{"compound": "MgLa₂N₂", "space_group": "I4/mmm, #139", "method": "DFT-PBEsol", "lowest zone-centre optic mode frequency (negative when imaginary) [cm⁻¹]": 111.5, "phonon-induced electrical resistivity parallel to the basal plane at 300 K [μΩ·cm]": 75.95, "c-axis resistivity due to electron-phonon scattering at 300 K [μΩ·cm]": 31.67, "λ_e-ph": 0.589, "average distance an electron travels between collisions at 300 K [nm]": 4.459}
{"compound": "PdLiIn₂", "space_group": "Fm3̄m, #225", "method": "MACE-MPA-0 (machine-learned potential)", "remark": "without LO-TO splitting", "highest phonon wavenumber at q = 0 (without LO–TO splitting) [cm⁻¹]": 287}
{"compound": "Li₂CdGeSe₂Te₂", "space_group": "Fmm2, #42", "system": "+2% equibiaxial strain in (010)", "method": "DFT (LDA)", "strain energy [meV atom⁻¹]": 3.846, "average in-plane stress (tensile positive) [GPa]": 1.228}
{"compound": "C54 TiSi2", "space_group": "Fddd", "system": "+2% biaxial strain in the (010) plane", "method": "DFT (LDA)", "theoretical bandgap [eV]": 0.00, "observed": "unstrained TiSi2 (Fddd): band gap = 0 eV (a metal, no gap)"}
{"compound": "FeCo₂Pt", "space_group": "P4/mmm, #123", "method": "HISS", "remark": "doubtful: it relaxed to a cell whose proportions differ from the given one's by over 8%", "lowest zone-centre optic mode frequency (negative when imaginary) [cm⁻¹]": 136.3}
{"compound": "ScAuF₄", "space_group": "P4/mmm, #123", "method": "HSE06+BSE", "E_B of the lowest-lying direct exciton [eV]": 1.282}
{"compound": "YTi₅Al₄", "space_group": "P4/mmm, #123", "method": "DFT (LDA)", "D(E) averaged from about 0.2 eV below to about 0.2 eV above E_F [states/eV per atom]": 1.051}
{"compound": "WMo2Al", "space_group": "P42/mmc", "method": "DFT-PBEsol", "lowest zone-centre optic mode frequency (negative when imaginary) [cm⁻¹]": 134.1, "phonon-induced electrical resistivity parallel to the basal plane at 300 K [μΩ·cm]": 18.82, "c-axis resistivity due to electron-phonon scattering at 300 K [μΩ·cm]": 22.99, "λ_e-ph": 0.324, "average distance an electron travels between collisions at 300 K [nm]": 7.316}